Formula, Space group, System, Method, Remark, Result, lab value
PdTe2, P-3m1, -, PBE, -, volume 25.1 Å³/atom, "volume = 23.90 Å³/atom (113 K, diffraction)"
WGeO4, Pnna, -, HSE06@PBE, -, calculated smallest direct gap 2.360 eV, -
Ni6SrBa, P3m1, -, PBE, -, lattice constant a 6.676 Å; lattice constant c 11.06 Å, -
CoRu2PtSi4, Pm, -, LDA, -, net moment 0.01 μB/atom, -
tetragonal AgI, P4/nmm, +3% (001) biaxial strain, GW (G₀W₀@PBE), -, calculated smallest direct gap 2.160 eV, unstrained AgI (P63mc): band gap = 2.8 eV
AlGaIn2SbAs3, Pmm2, -2% [010] uniaxial strain, PW91, -, calculated band gap 0.00 eV, -
GaInAs2, Cm, +0.8% [010] uniaxial strain, PBE0, -, calculated band gap 1.38 eV, "unstrained Ga0.5In0.5As (alloy, F-43m): band gap = 0.75 eV"
FeCo2, P-6m2, +1.2% biaxial strain in the (0001) plane, PBEsol, -, net moment 1.65 μB/atom, -
B4N3P, Imm2, -, LDA, -, calculated band gap 1.19 eV, -
ZnHg2S3, I-4m2, -, PBEsol, without LO-TO splitting, top optical phonon 289 cm-1, -
Ga3PAsSb, Imm2, -, PBE+D3, doubtful: it includes the strain energy of another functional's geometry, energy of formation -0.27 eV/atom, -
SiO2, Ima2, +1.6% biaxial (001) strain at constant perpendicular cell length, PBEsol, doubtful, hole mass (harmonic mean over directions) 5.186 m_e, -